r2SCAN with independent particles and r2SCAN's gap, at long wavelengths run on monoclinic nickel diphosphide in No. 15 finished: zero-frequency birefringence at the independent-particle level = 1.041, independent-particle refractive index in the long-wavelength limit = 4.68
HSE06 run on Cd3Ti4S8Cl6 in P-3 finished: calculated bandgap = 0.7 eV
HSE06 run on KTlCl₂ in No. 123 finished: calculated smallest direct band-gap energy Eg,dir = 4.60 eV
HSE06 run on zeta-V2O5 in C2/m finished: calculated bandgap = 2.8 eV; vs measured: V2O5 (layered bulk V2O5, Pmmn): optical gap 2.35 eV (optical measurement from earlier literature)
vdW-DF-cx run on B1 lithium hydride finished: crystallographic density Dx = 0.80 g/cm^3, energy above the convex hull of competing phases = -120 meV per atom; vs measured: density 0.77 g/cm³ (rock-salt)
r2SCAN run on ZrGeH in No. 63 finished: V/N = 13 A^3/atom
r2SCAN+rVV10 run on titanium monosulfide (TiS) in No. 187 finished: V/N = 15 A^3/atom; vs measured: TiS (R-3m): volume 14.86 Å³/atom (diffraction)
r2SCAN run on LuAg2 in I4/mmm finished: crystallographic density Dx = 10.78 g/cm^3, energy above the convex hull of competing phases = -53 meV per atom, cohesive energy of the solid = 3.67 eV atom⁻¹, D(EF) = 0.32 per eV per atom
r2SCAN run on Li₆Hg in No. 148 finished: enthalpy of formation = -0.2 eV atom⁻¹
PBE run on Li₂MgGa in No. 216 finished: total magnetic moment per atom = 0.0 μ_B/atom
r2SCAN run on PZT 50/50 (Pb₂ZrTiO₆) in No. 107 finished: total magnetic moment per atom = 0.0 μ_B/atom
r2SCAN+rVV10 run on tin(II) iodide (SnI₂) in No. 62 finished: minimum optical phonon frequency at q = 0 = 17 cm⁻¹, maximum zone-center phonon frequency without the nonanalytic correction = 149 cm⁻¹
r2SCAN run on KCu₄As₂ in No. 166 finished: enthalpy of formation = -0.2 eV atom⁻¹
HSE06 run on lithium tetrahydroberyllate (Li₂BeH₄) in No. 7 finished: calculated smallest direct band-gap energy Eg,dir = 5.54 eV
r2SCAN, from the optical spectrum run on Heusler LiNi₂Ge finished: Drude plasma frequency = 6.51 eV
r2SCAN with independent particles and r2SCAN's gap, where absorption reaches 1 per μm run on CaMgSi in Pnma (remark: by direct transitions alone, 0.84 eV above the indirect gap) finished: photon energy at α = 1 × 10⁴ cm⁻¹ = 0.99 eV
r2SCAN run on AcNiGe₂Si in No. 107 finished: calculated bandgap = 0.0 eV
r2SCAN+rVV10 run on BaI₃Br₃ in No. 42 finished: crystallographic density Dx = 4.40 g/cm^3, cohesive energy of the solid = 2.59 eV atom⁻¹
HSE06 run on KTaSe₂ in No. 187 finished: calculated bandgap = 1.1 eV
r2SCAN run on KSrNb₂O₆ in No. 225 finished: crystallographic density Dx = 5.24 g/cm^3, energy above the convex hull of competing phases = 7 meV per atom, cohesive energy of the solid = 6.23 eV atom⁻¹, D(EF) = 0.18 per eV per atom
r2SCAN+rVV10 run on Y₂ZnSe₄ spinel finished: calculated bandgap = 0.6 eV
HSE06, on the structure from r2SCAN, of the electrons alone, at long wavelengths run on sodium hexafluorohafnate (Na₂HfF₆) in No. 162 finished: refractive index n (HSE06) = 1.396, birefringence at the HSE06 level = 0.005
r2SCAN run on Li₅Pt₆P₆ in No. 229 finished: total magnetic moment per atom = 0.0 μ_B/atom
PBEsol, harmonic run on KCaP in No. 129 finished: lowest non-acoustic phonon frequency at Γ using the PBEsol functional (negative values denote imaginary modes) = 51 cm⁻¹, ω_max(Γ) (PBEsol, no NAC) = 254 cm⁻¹, lowest cell-doubling zone-boundary phonon frequency from PBEsol (imaginary frequencies given as negative) = -29 cm⁻¹, largest imaginary phonon frequency from PBEsol (shown as negative, 0 if none) = -29 cm⁻¹, maximum phonon frequency (PBEsol) = 303 cm⁻¹
r2SCAN run on Tc₄CoGe₃ in No. 123 finished: calculated bandgap = 0.0 eV
r2SCAN run on CsIrPtAs₂ in No. 119 finished: enthalpy of formation = -0.5 eV atom⁻¹
r2SCAN run on Li₂RhAl in No. 216 finished: crystallographic density Dx = 4.51 g/cm^3, energy above the convex hull of competing phases = 99 meV per atom, cohesive energy of the solid = 3.53 eV atom⁻¹, D(EF) = 0.31 per eV per atom
HSE06 run on CsCl-type thallium iodide finished: calculated smallest direct band-gap energy Eg,dir = 2.57 eV; vs measured: TlI (Cmcm): band gap 2.8 eV
PBEsol run on TaRu₃C in No. 221 finished: V/N = 13 A^3/atom
r2SCAN run on RuRhAl₂ in No. 225 finished: calculated bandgap = 0.0 eV
r2SCAN+D4 run on Cd₂OF₂ in No. 115 finished: crystallographic density Dx = 6.44 g/cm^3, energy above the convex hull of competing phases = 152 meV per atom
r2SCAN run on CaAg₂Si₂ in No. 139 finished: V/N = 19 A^3/atom